Calculations on Hf3 Mo1 N2 (#38) (under uniaxial strain of +2.4% in the [001] direction) with PET-OMat-S (machine-learned potential) yield a cell volume per atom of 14.8 Å³/atom. As measured, GdZn (Pm-3m) has a volume of 23.68 Å³/atom (diffraction). With CHGNet 0.3.0 (machine-learned potential), we obtain for CsCl-type GdZn a cell volume per atom of 23.7 Å³/atom. With MACE-MPA-0 (machine-learned potential), we obtain for Co1 P1 Zr1 (#216) a frequency of the lowest Γ-point optical mode (negative values denote imaginary frequencies) of 245.3 1/cm. With hybrid DFT (HSE06), we obtain for Pb4 S1 Se1 Te2 (#160) (+1% (0001) biaxial strain) (remark: doubtful: the step to a band edge, which was taken from another method's bands, may not hold here) a calculated band gap of 0.80 eV. With DFT (LDA), we obtain for calcite-type indium(III) borate (remark: doubtful: it includes the strain energy of another functional's geometry) a formation enthalpy of -2.38 eV/atom. Calculations on AgAu2Sn (F-43m) with PET-OMAD-S (machine-learned potential) yield a frequency of the lowest Γ-point optical mode (negative values denote imaginary frequencies) of 83.29 1/cm. Calculations on Cr1 N2 Zr1 (#187) with DFT (PBEsol) yield a ⟨v_F⟩ of 1.713 10⁵ m/s. Calculations on layered LiTiO2 (with the lattice vectors of LiGaO2) with DFT (PBEsol) yield a density of states within about 0.2 eV of the Fermi energy of 0.457 states/eV per atom and a ⟨v_F⟩ of 3.397 10⁵ m/s. In the lab, Mg1 O2 Zn1 (alloy, P63mc) shows a band gap of 4.5 eV (film). Calculations on Mg1 O2 Zn1 (#156) with PBE0@PBE yield a calculated minimum direct band gap of 4.136 eV. Calculations on Co3 Fe1 Mn2 Ni6 (#25) (+1.6% (001) biaxial strain) with DFT (PBEsol) yield a net spin moment of 1.42 μB per atom. With DFT (PBEsol), we obtain for PrScAgZn (P4mm) a lattice parameter a of 3.329 angstrom, a c lattice constant of 7.498 angstrom, a crystallographic density D_x of 7.177 g/cm³ and a mean nearest-neighbour (NN) spacing of 2.914 angstrom. With GFN1-xTB (tight binding), we obtain for C4 Pb1 Si3 (#156) (under uniaxial strain of +1.5% in the [11-20] direction) a calculated band gap of 1.48 eV.